DFT results

hexagonal CaSiBr in P$\bar{6}$m2
functional: r2SCAN+rVV10
cell volume per atom: 27.4 Å³ per atom

orthorhombic CrZnO$_4$ in Cmcm
functional: r2SCAN+rVV10
cell volume per atom: 11.7 Å³ per atom

SnSbTe in P-3m1
functional: r²SCAN
cell volume per atom: 33.8 Å³ per atom

1T'''-MoS$_2$
functional: r2SCAN+rVV10
cell volume per atom: 18.5 Å³ per atom
expt.: MoS2 (R3m): volume = 17.61 Å³/atom (diffraction)

Li2 Mn1 Sn1 in #216
functional: r²SCAN
cell volume per atom: 17.6 Å³ per atom

orthorhombic ThHfCN$_4$ in Cmcm
functional: r²SCAN
cell volume per atom: 13.6 Å³ per atom

rhombohedral PtPdBa$_6$ in R$\bar{3}$
functional: r²SCAN
cell volume per atom: 50.6 Å³ per atom

trigonal Tl$_3$BH$_4$Cl$_2$ in P3m1
functional: vdW-DF-cx
cell volume per atom: 20.4 Å³ per atom

orthorhombic InI$_2$Cl in Cmcm
functional: r2SCAN+rVV10
cell volume per atom: 43.8 Å³ per atom

orthorhombic MgSrK$_2$I$_6$ in Cmc2$_1$
functional: r²SCAN
cell volume per atom: 44.9 Å³ per atom

rhombohedral InCuCs$_2$Cl$_6$ in R3m
functional: rev-vdW-DF2
cell volume per atom: 28.7 Å³ per atom

orthorhombic InCd$_2$AgSe$_4$ in Pmn2$_1$
functional: r2SCAN+rVV10
cell volume per atom: 28.0 Å³ per atom

MnP-type IrSi in Pnma
functional: r²SCAN
cell volume per atom: 14.1 Å³ per atom
expt.: volume = 13.99 Å³/atom (diffraction)

MoAlB3 in Cmcm
functional: r²SCAN
cell volume per atom: 9.1 Å³ per atom

monoclinic RbTl$_3$Te$_2$O$_6$ in P2$_1$
functional: r2SCAN+rVV10
cell volume per atom: 20.2 Å³ per atom

tetragonal NbTi$_2$Si in I$\bar{4}$
functional: r²SCAN
cell volume per atom: 16.4 Å³ per atom